Simulation summary

Compound, Space group, Case, Functional, Remark, Result, measured
Co3InN, Pm-3m, -, DFT-PBEsol, -, lattice constant a 3.799 Å; density 9.256 g/cm³; mean distance to the nearest neighbour 2.057 Å, a = 3.854 Å (powder diffraction)
ordered Sc0.5Al0.5N, R-3m, +2% uniaxial deformation along [11-20], DFT (r2SCAN), -, lowest optical phonon at the zone centre (negative if imaginary) 204.9 cm⁻¹, -
InGaSe2, -, "sheet, +1% biaxial strain in its plane", DFT-PBEsol, doubtful, electron affinity 4.52 eV, -
Co3Fe, Pm-3m, -, revPBE, -, density of states within about 0.2 eV of the Fermi level 1.015 states/eV per atom; mean Fermi velocity 3.432 10⁵ m/s; spin polarisation near the Fermi level -68.14 %; largest spin moment on one atom 2.663 μB, -
cubic perovskite RbMgF3, Pm-3m, -, hybrid DFT (HSE06), -, computed smallest direct gap 9.657 eV, -
Au3Cu3In2, Amm2, -, DFT-PBE, doubtful: it includes the strain energy of another functional's geometry, formation energy 0.00 eV/atom, -
ordered Sn0.5Ge0.25Si0.25O2, P2/m, -, DFT (r2SCAN), -, lattice constant a 4.530 Å; lattice constant b 2.995 Å; lattice constant c 9.076 Å; density 6.287 g/cm³; mean distance to the nearest neighbour 1.876 Å, -
NaBeAs, P6_3/mmc, starting from the P63/mmc structure, AM05, -, volume 18.4 Å³/atom, volume 18.85 Å³/atom (diffraction)
YSc3InN5, Imm2, -, DFT-PBE, -, hole mass (harmonic mean over directions) 0.453 m_e, -
ordered Ba4PbAs0.5P0.5, Amm2, -, DFT-PBE, -, volume 42.7 Å³/atom, -
CdGeNAs, P3m1, under 2 GPa, PET-OMAD-S (machine-learned potential), -, volume 18.8 Å³/atom, -
BaCdPF, P4/nmm, +1.5% biaxial strain in the (001) plane, MACE-MPA-0 (machine-learned potential), -, volume 23.7 Å³/atom, -
CdCl2-type MgCl2, -, under 2 GPa, BLYP+D3(BJ), -, computed band gap 5.72 eV, MgCl2 (R-3m) at ambient pressure: band gap 7.5 eV (estimated from Cl K X-ray emission and absorption spectra)
ScNbO4, Cmmm, -, MACE-MPA-0 (machine-learned potential), -, volume 12.3 Å³/atom, -
SnSi4C, Cm, (010)-plane biaxial strain: -1.5%, MACE-MPA-0 (machine-learned potential), -, "energy relative to the unstrained cell 3.668 meV/atom; mean in-plane stress, positive in tension -2.035 GPa", -
CuGaPCl, I2_12_12_1, (001)-plane biaxial strain: -1.5%, DFT-PBE, -, longest distance from P to its first shell of neighbours 2.294 Å; strain normal to the (001) plane 0.911 %, -
bcc Fe, Im-3m, +3% biaxial strain in the (001) plane, DFT (r2SCAN), -, net magnetic moment 2.62 μB/atom, unstrained Fe (Im-3m): saturation moment per atom 2.22 μB (ground state)
ordered WSe1.5Te0.5, -, free-standing 2D crystal, DFT-PBEsol, doubtful, ionization energy 5.23 eV, -
RuPt, P4/mmm, "(001) in-plane biaxial strain of +1.6%, no out-of-plane cell relaxation", WC, -, "density of states within about 0.2 eV of the Fermi level 1.461 states/eV per atom; mean Fermi velocity 4.478 10⁵ m/s; energy relative to the unstrained cell 15.38 meV/atom; mean in-plane stress, positive in tension 10.03 GPa", -
Ag3Pd3Sn2, Pmm2, -, DFT-PBE, -, density 10.33 g/cm³; mean distance to the nearest neighbour 2.892 Å; lattice constant a 4.697 Å; lattice constant b 5.934 Å; lattice constant c 5.078 Å; mean distance from the Pd site to its 12 nearest neighbours 2.923 Å, -
HfTaSi, Pnma, -, DFT (r2SCAN), -, density of states within about 0.4 eV of the Fermi level 0.473 states/eV per atom, -
Ta2Nb4CN2, C2, +0.5% uniaxial deformation along [001], SCAN, -, density of states within about 0.2 eV of the Fermi level 0.306 states/eV per atom, -
MgP2SnS6, -, free-standing 2D crystal, DFT-PBE, -, computed band gap 1.92 eV, -
PbSi3C2Ge2, P3m1, -, rev-vdW-DF2, -, density 5.745 g/cm³; mean distance to the nearest neighbour 2.124 Å; lattice constant a 3.199 Å; lattice constant c 15.03 Å; mean distance from the Pb site to its first shell of neighbours 2.688 Å, -